At the HSE06 level, orthorhombic Ta2TiMoSi4 (Pmm2, orthorhombic) (under uniaxial strain of +0.5% in the [010] direction) shows a volume of 15 Å³/atom.
At the r2SCAN level, AlB2-type hafnium diboride (under uniaxial strain of +3% in the [0001] direction) shows a volume of 10 Å³/atom. When unstrained HfB2 (P6/mmm) is measured, the volume is 9.90 Å³/atom (diffraction).
At the r2SCAN level, orthorhombic Ce2Cu2O2TeS (Imma, orthorhombic) shows a volume of 18 Å³/atom.
At the PBEsol level, Ti2V2C3 (R3m) (at 6 GPa) shows a volume of 10 Å³/atom.